{"compound": "ordered Sc0.5Al0.5N", "space_group": "R-3m, rhombohedral", "system": "under biaxial strain of +1.6% in the (0001) plane", "method": "DFT-HSE06", "computed min. direct gap [eV]": 3.912}
{"compound": "cubic BP", "method": "PBE0", "computed min. direct gap [eV]": 5.069, "expt.": "BP (F-43m): smallest direct gap 4.25 eV (film, photo- and electroreflectance)"}
{"compound": "NaN3", "space_group": "R-3m, rhombohedral", "system": "+1.6% equibiaxial strain in (0001), other strain components zero", "method": "HSE06@PBE", "computed min. direct gap [eV]": 5.791}
{"compound": "BaAlGeH", "space_group": "P3m1", "method": "DFT-PBEsol", "computed min. direct gap [eV]": 1.177}